{"compound": "orthorhombic LiNaNb2O6", "space_group": "Pmm2", "method": "HSE06", "calculated bandgap energy [eV]": 3.2}
{"compound": "trigonal LaAgCdP2", "space_group": "P3m1", "method": "HSEsol", "calculated bandgap energy [eV]": 1.1}
{"compound": "hexagonal YSH", "space_group": "P63/mmc", "system": "-1% biaxial strain in the (11-20) plane", "method": "SCAN0", "calculated bandgap energy [eV]": 3.8}
{"compound": "TiNb", "space_group": "I4/mmm", "method": "WC", "calculated bandgap energy [eV]": 0.0}
{"compound": "monoclinic Rb2HfCl2I4", "space_group": "C2/m", "system": "-1% uniaxial strain along [100]", "method": "WC", "calculated bandgap energy [eV]": 2.3}
{"compound": "orthorhombic VCu2", "space_group": "Immm", "system": "on the lattice of VNi2", "method": "HSE06", "calculated bandgap energy [eV]": 0.0}
{"compound": "orthorhombic YSc2GaN4", "space_group": "Pmm2", "method": "HSE06", "calculated bandgap energy [eV]": 3.5}
{"compound": "tetragonal LaHg3Al", "space_group": "I4mm", "system": "on the lattice of LaZn3Al", "method": "HSE06", "calculated bandgap energy [eV]": 0.0}
{"compound": "cinnabar-type HgTe", "method": "LDA", "calculated bandgap energy [eV]": 0.7, "lab value": "HgTe (F-43m): band gap = 0 eV (a semimetal, at an unstated temperature)"}
{"compound": "C", "space_group": "Fd-3m", "method": "PBEsol", "calculated bandgap energy [eV]": 4.0, "lab value": "band gap = 5.48 eV (diamond, CVD)"}
{"compound": "vacancy-ordered double perovskite Rb2ZrCl6", "space_group": "Fm-3m", "method": "RS-DDH", "calculated bandgap energy [eV]": 6.5}
{"compound": "monoclinic Ti4PAsBi2", "space_group": "P2/m", "method": "HSE06", "calculated bandgap energy [eV]": 0.0}
{"compound": "tetragonal EuNiZnAl2", "space_group": "I4mm", "method": "HSE06", "calculated bandgap energy [eV]": 0.0}
{"compound": "tetragonal Sr4NBiO", "space_group": "I4mm", "method": "HSE06", "calculated bandgap energy [eV]": 0.9}
{"compound": "lithium niobite (LiNbO2)", "method": "SOGGA", "calculated bandgap energy [eV]": 1.7}
{"compound": "rhombohedral InGaAl2N4", "space_group": "R-3m", "system": "-1% biaxial strain in the (0001) plane", "method": "HSE06", "calculated bandgap energy [eV]": 3.5}
{"compound": "tetragonal Cu2YGaS4", "space_group": "I-4", "method": "MS0", "calculated bandgap energy [eV]": 1.7}
{"compound": "hexagonal Os2N", "space_group": "P63/mmc", "method": "r2SCAN", "calculated bandgap energy [eV]": 0.0}
{"compound": "orthorhombic MgGeN2", "space_group": "Pna21", "method": "optB88-vdW", "calculated bandgap energy [eV]": 2.9, "lab value": "MgGeN2 (Pna21): band gap = 4.28 eV (film, optical transmittance)"}
{"compound": "NaTlAg2Te2", "space_group": "P-3m1", "system": "on the lattice of NaTlAu2Te2", "method": "rSCAN", "calculated bandgap energy [eV]": 0.6}
{"compound": "monoclinic In4AlGaN6", "space_group": "Pm", "method": "DD-r2SCANH", "calculated bandgap energy [eV]": 1.5}
{"compound": "Mg2ZnSSe2", "space_group": "P3m1", "method": "M06-SX", "calculated bandgap energy [eV]": 3.2}
{"compound": "GaAl2BN4", "space_group": "I-42m", "system": "-1% biaxial strain in the (001) plane", "method": "vdW-DF2", "calculated bandgap energy [eV]": 3.4}
{"compound": "monoclinic Zr2PbGeS6Se2", "space_group": "Cm", "system": "at 3 GPa", "method": "PBEsol0", "calculated bandgap energy [eV]": 1.5}